Ni4GeSi3 (R3, No. 146), (0001) biaxial strain, ε = +1.5% by PBEsol => lattice constant a 6.459 Å, lattice constant c 7.772 Å, density 6.950 g/cm³, mean distance to the nearest neighbour 2.369 Å, shortest distance from Si to its first shell of neighbours 2.361 Å, longest distance from Si to its first shell of neighbours 2.820 Å
Zn3S2Se (P3m1) by PBEsol => lattice constant a 3.854 Å, lattice constant c 18.90 Å, density 4.634 g/cm³, mean distance to the nearest neighbour 2.343 Å, shortest distance from Zn to its first shell of neighbours 2.313 Å, longest distance from Zn to its first shell of neighbours 2.439 Å
aluminum orthotantalate (AlTaO4) (I-4m2, No. 119), (001) biaxial strain, ε = -2% by PBE => lattice constant a 3.762 Å, lattice constant c 9.818 Å, density 6.501 g/cm³, mean distance to the nearest neighbour 1.937 Å, shortest distance from O to its first shell of neighbours 1.929 Å, longest distance from O to its first shell of neighbours 2.028 Å; vs experimental value: unstrained AlTaO4 (alumotantite, Pbcn): density = 7.47 g/cm³
Be2TaScSi2 (P-3m1, No. 164), at 4 GPa by PBEsol => lattice constant a 3.646 Å, lattice constant c 6.838 Å, density 6.329 g/cm³, mean distance to the nearest neighbour 2.297 Å
InGaO3 (C2/m, No. 12) by PBEsol => lattice constant a 11.23 Å, lattice constant b 3.151 Å, lattice constant c 6.758 Å, density 6.667 g/cm³, mean distance to the nearest neighbour 1.972 Å, β of the conventional cell 104.3 °
FeCoC2O6 (R-3, No. 148) by LDA => lattice constant a 4.599 Å, lattice constant c 14.35 Å, density 4.451 g/cm³, mean distance to the nearest neighbour 1.442 Å
PbSnSe2Te, sheet by rev-vdW-DF2 => lattice constant a 4.084 Å, mean distance to the nearest neighbour 2.843 Å, height between the outermost atoms 7.603 Å
Pb3ZrSn2O9 (Pmm2) by PBEsol => lattice constant a 4.096 Å, lattice constant b 12.24 Å, lattice constant c 4.174 Å, density 8.684 g/cm³, mean distance to the nearest neighbour 2.130 Å
GaAlN2 (P3m1, No. 156) by PBEsol => lattice constant a 3.147 Å, lattice constant c 10.18 Å, density 4.744 g/cm³, mean distance to the nearest neighbour 1.911 Å
GdCrGe3 (P63/mmc, No. 194) by PBE+U => lattice constant a 6.119 Å, lattice constant c 5.681 Å
KLaHfRuO6 (F-43m, No. 216) by PBEsol => lattice constant a 7.967 Å, density 7.271 g/cm³, mean distance to the nearest neighbour 2.134 Å
BaSrHfZrO6 (P2/m, No. 10), at 6 GPa by r2SCAN => lattice constant a 5.782 Å, lattice constant b 4.141 Å, lattice constant c 5.785 Å, density 7.080 g/cm³, mean distance to the nearest neighbour 2.191 Å, shortest distance from O to its first shell of neighbours 2.050 Å
GeSi2C2Sn (Imm2, No. 44), at 3 GPa by r2SCAN => lattice constant a 3.185 Å, lattice constant b 3.537 Å, lattice constant c 15.69 Å, density 5.101 g/cm³, mean distance to the nearest neighbour 2.008 Å, shortest distance from C to its first shell of neighbours 1.889 Å
PbTiO2Te (I4mm) by PBEsol => lattice constant a 3.641 Å, lattice constant c 13.01 Å, density 7.985 g/cm³, mean distance to the nearest neighbour 2.307 Å
black arsenic, uniaxial strain ∥ [001]: +3% by PBE+D3(BJ) => lattice constant a 3.709 Å, lattice constant b 10.81 Å, lattice constant c 4.408 Å, density 5.632 g/cm³, mean distance to the nearest neighbour 2.491 Å, shortest distance from As to its first shell of neighbours 2.491 Å; vs experimental value: As (orthorhombic black-phosphorus type, Cmce): a = 3.64, b = 11.09, c = 4.46 Å (X-ray diffraction, on the paper's own axes); unstrained As (arsenolamprite, Cmce): density = 5.577 g/cm³ (calculated from X-ray cell)
Pb2BiVO6 (P4/mmm) by PBEsol (remark: not the ground state) => lattice constant a 4.157 Å, lattice constant c 8.117 Å, density 9.120 g/cm³, mean distance to the nearest neighbour 2.116 Å
Zr4HfO10 (Immm), at 6 GPa by r2SCAN => lattice constant a 3.568 Å, lattice constant b 5.046 Å, lattice constant c 17.84 Å, density 7.273 g/cm³, mean distance to the nearest neighbour 2.181 Å, shortest distance from Zr to its first shell of neighbours 2.185 Å
Ta2CN (P-6m2), +1.2% uniaxial strain along [0001] by PBE => lattice constant a 2.998 Å, lattice constant c 5.832 Å, density 14.19 g/cm³, mean distance to the nearest neighbour 2.257 Å, shortest distance from C to its first shell of neighbours 2.250 Å, longest distance from C to its first shell of neighbours 2.250 Å
WSSe (P-6m2, No. 187), (0001) biaxial strain, ε = +2% by PBE+D3(BJ) => lattice constant a 3.277 Å, lattice constant c 12.37 Å, density 8.516 g/cm³, mean distance to the nearest neighbour 2.484 Å, shortest distance from Se to its first shell of neighbours 2.533 Å, longest distance from Se to its first shell of neighbours 2.533 Å
CdSnCl4, atomically thin sheet by PBE => lattice constant a 4.045 Å, lattice constant b 7.152 Å, mean distance to the nearest neighbour 2.710 Å, height between the outermost atoms 2.994 Å
delta-molybdenum mononitride (P63mc, No. 186), (0001) biaxial strain, ε = -1% by LDA => lattice constant a 5.604 Å, lattice constant c 5.632 Å, density 9.537 g/cm³, mean distance to the nearest neighbour 2.120 Å, shortest distance from Mo to its first shell of neighbours 2.106 Å, longest distance from Mo to its first shell of neighbours 2.184 Å; vs experimental value: unstrained MoN (P63mc): a = 5.737, c = 5.619 Å (diffraction); unstrained MoN (hexagonal): density = 9.2 g/cm³ (298 K)
SnGe4S2Se3 (R3m), +2% biaxial strain in the (10-10) plane by LDA => lattice constant a 3.861 Å, lattice constant c 49.68 Å, density 5.427 g/cm³, mean distance to the nearest neighbour 2.615 Å, shortest distance from Sn to its first shell of neighbours 2.683 Å, longest distance from Sn to its first shell of neighbours 2.719 Å
Zr2NO (R-3m, No. 166) by PBEsol => lattice constant a 3.221 Å, lattice constant c 15.79 Å, density 7.463 g/cm³, mean distance to the nearest neighbour 2.251 Å
KScSn2O6 (P4/mmm, No. 123), at 4 GPa by PBEsol => lattice constant a 3.944 Å, lattice constant c 7.974 Å, density 5.589 g/cm³, mean distance to the nearest neighbour 2.132 Å, shortest distance from O to its first shell of neighbours 1.986 Å, longest distance from O to its first shell of neighbours 2.007 Å
scheelite-type bismuth orthoarsenate, (001) biaxial strain, ε = +2% by PBE => lattice constant a 5.262 Å, lattice constant c 11.62 Å, density 7.181 g/cm³, mean distance to the nearest neighbour 1.866 Å, shortest distance from Bi to its first shell of neighbours 2.487 Å, longest distance from Bi to its first shell of neighbours 2.520 Å; vs experimental value: unstrained BiAsO4 (tetragonal, I41/a): a = 5.08, c = 11.7 Å; unstrained BiAsO4 (tetrarooseveltite, scheelite type, I41/a): density = 7.64 g/cm³ (from X-ray cell)
In4P3As (P3m1, No. 156) by PBEsol => lattice constant a 4.184 Å, lattice constant c 13.75 Å, density 4.996 g/cm³, mean distance to the nearest neighbour 2.559 Å
FeCoPt2B4 (Pm), +1.6% biaxial strain in the (100) plane by LDA => lattice constant a 3.765 Å, lattice constant b 3.068 Å, lattice constant c 6.397 Å, density 12.32 g/cm³, mean distance to the nearest neighbour 1.943 Å, shortest distance from B to its first shell of neighbours 1.812 Å
MoSeTe, atomically thin sheet by PBE => lattice constant a 3.436 Å, mean distance to the nearest neighbour 2.614 Å, height between the outermost atoms 3.483 Å, shortest distance from Mo to its first shell of neighbours 2.559 Å, longest distance from Mo to its first shell of neighbours 2.724 Å
bromide of Millon's base (Hg2NBr) (R3m, No. 160), at 4 GPa by PBE+D3(BJ) => lattice constant a 3.812 Å, lattice constant c 21.27 Å, density 9.214 g/cm³, mean distance to the nearest neighbour 2.315 Å, shortest distance from Br to its first shell of neighbours 2.813 Å, longest distance from Br to its first shell of neighbours 2.813 Å
PdAuSn4Sb4 (C222), +2.4% uniaxial strain along [010] by PBEsol => lattice constant a 6.388 Å, lattice constant b 12.07 Å, lattice constant c 6.475 Å, density 8.416 g/cm³, mean distance to the nearest neighbour 2.820 Å, shortest distance from Au to its first shell of neighbours 2.891 Å
Bi4Si3O12 (I-43d) by PBEsol => lattice constant a 10.29 Å, density 6.774 g/cm³, mean distance to the nearest neighbour 1.762 Å; vs experimental value: a = 10.3 Å (eulytite, neutron diffraction), density = 6.6 g/cm³ (eulytite, 298 K)
TaSnSe4, atomically thin sheet, uniaxially strained by -3% along a shortest lattice vector by PBEsol => lattice constant a 3.505 Å, lattice constant b 6.803 Å, mean distance to the nearest neighbour 2.603 Å, height between the outermost atoms 3.156 Å, shortest distance from Ta to its first shell of neighbours 2.575 Å, longest distance from Ta to its first shell of neighbours 2.584 Å